compound & space group & case & measured & theory & remark & result \\
\hline
SrLa2SnO6 & R3 & - & - & GGA-PBEsol & - & ε$_s$ 18.0 \\
magnesium metastannate & #62 & - & - & r²SCAN+D3(BJ)-ATM & without LO-TO splitting & highest optical phonon frequency at Γ 726 cm-1 \\
nitrate of potash & #160 & - & - & GW (G₀W₀@PBE) & - & calculated bandgap 7.10 eV \\
magnesium aluminium oxide & #74 & - & - & MN12-SX & - & calculated bandgap 7.00 eV \\
Ag3SeF2 & Immm & - & - & LDA & - & volume 15.6 A^3/atom \\
BaZn$_2$Al$_3$ & #191 & - & - & BLYP & - & electronic density of states near the Fermi level (within about 0.2 eV) 0.452 states/eV per atom \\
KLiSe$_6$At$_2$ & #146 & - & - & PET-MAD-S 1.6 (machine-learned potential) & without LO-TO splitting & highest optical phonon frequency at Γ 345 cm-1 \\
GaAl$_4$P$_5$ & #119 & - & - & GFN1-xTB (tight binding) & - & G$_{Hill}$ 37.41 GPa; modulus of elasticity (Hill average) 94.61 GPa; c$_{11}$ 124.2 GPa; c$_{12}$ 27.06 GPa; c$_{13}$ 50.00 GPa; c$_{33}$ 99.97 GPa \\
YInCu$_2$O$_4$ & #166 & superlattice with 1/1 periodicity & - & GGA-PBEsol & - & B$_0$ 131 GPa \\
CaCuP & #194 & - & - & PET-OMat-S (machine-learned potential) & - & formation energy per atom -0.88 eV/atom \\
ZrAgGa$_2$ & #123 & P = 3 GPa & - & HSE & - & volume 17.2 A^3/atom \\
CdHgS$_2$ & #160 & P = 3 GPa & - & r²SCAN & - & lowest zone-centre optic mode frequency (negative when imaginary) 15.63 cm-1 \\
TaNO & #12 & +1.2% (100) biaxial strain & unstrained TaNO (P21/c): highest zone-centre phonon = 835 cm⁻¹ (powder, Raman at ambient conditions) & GGA-PBEsol & without LO-TO splitting & highest optical phonon frequency at Γ 944 cm-1 \\
PbHgSn$_2$Se$_4$ & #12 & - & - & GGA-PBEsol & without LO-TO splitting & highest optical phonon frequency at Γ 146 cm-1 \\
Hf$_3$WC$_4$ & #221 & - & - & r²SCAN & - & isotropic Poisson ratio (VRH) 0.212; longitudinal wave velocity of the polycrystalline aggregate 6.411 km s⁻¹; polycrystalline shear wave velocity 3.877 km s⁻¹; Debye temperature from elastic constants 560.6 K \\
SbAsN6 & R3 & - & - & GGA-PBEsol & - & lowest zone-centre optic mode frequency (negative when imaginary) 121.8 cm-1 \\
La2CoCuC & P4/mmm & - & - & HSE & - & volume 20.2 A^3/atom \\
antiperovskite Gd$_3$AlC & - & -2.4% (001) biaxial strain & - & HSEsol & - & lowest zone-centre optic mode frequency (negative when imaginary) -149.4 cm-1 \\
WMoS3Te & P3m1 & - & - & HSE06+D3(BJ) & - & formation energy per atom -0.77 eV/atom \\
Rb2V2BrCl5 & Amm2 & - & - & r²SCAN & not the ground state; doubtful: the run may have ended in a false, metastable or unconverged electronic or spin state & formation energy per atom -1.86 eV/atom \\
MgBe$_5$S$_2$Te$_4$ & #156 & +3% strain applied along the [0001] axis & - & r²SCAN & without LO-TO splitting & highest optical phonon frequency at Γ 580 cm-1 \\
1T-VTe2 & P-3m1 & -3% biaxial strain in the (0001) plane & - & HSE06+D3(BJ) & - & calculated bandgap 0.00 eV \\
sodium lanthanum titanate & #12 & - & - & DD-RSH-CAM & - & calculated lowest direct band-gap energy E$_{dir}$ 7.150 eV \\
TaTi$_3$ & #139 & at the lattice parameters of TaAl$_3$ & - & GGA-PBEsol & - & electronic density of states near the Fermi level (within about 0.2 eV) 1.468 states/eV per atom; average band velocity magnitude at E$_F$ 2.758 10⁵ m/s; orientationally averaged unscreened plasma frequency 5.377 eV; unscreened plasma energy in the basal plane 4.896 eV; Drude plasma frequency for light polarized along c 6.227 eV; (ρλ)_avg over directions 6.342 10⁻¹⁶ Ω m² \\
ordered ZnSn$_{0.5}$Si$_{0.5}$SbP & No. 1 & - & - & r²SCAN & - & formation energy per atom -0.16 eV/atom \\
NiMgGa & #38 & - & - & HSE12s & - & volume 16.2 A^3/atom \\
BaAl$_2$Te$_2$Se$_2$ & #30 & - & - & MACE-MPA-0+D3(BJ) (machine-learned potential) & without LO-TO splitting & highest optical phonon frequency at Γ 382 cm-1 \\
Al$_3$InP$_3$As & #25 & - & - & r²SCAN & - & lowest zone-centre optic mode frequency (negative when imaginary) 78.80 cm-1; average high-frequency dielectric constant 8.055; long-wavelength index of refraction (isotropic average) 2.838 \\
Rb4SSe & P4/mmm & - & - & LDA & - & volume 37.4 A^3/atom \\
C40 VSi2 & P6222 & -1% biaxial strain in the (11-20) plane & unstrained VSi2 (P6422): volume = 12.82 Å³/atom (diffraction) & LDA & - & volume 12.1 A^3/atom \\
InGa$_3$Te$_3$S & #156 & P = 2 GPa & - & r²SCAN+D3(BJ) & - & unit-cell parameter a 3.974 Å; lattice parameter c 16.20 Å; mass per unit volume 5.540 g/cm3; mean nearest-neighbor separation 2.543 Å; minimum distance from In to its nearest neighbors 2.539 Å; longest center-to-vertex distance in the In coordination polyhedron 2.587 Å \\
ZrTaN & #129 & - & - & r²SCAN+SOC & - & electronic density of states near the Fermi level (within about 0.4 eV) 0.418 states/eV per atom \\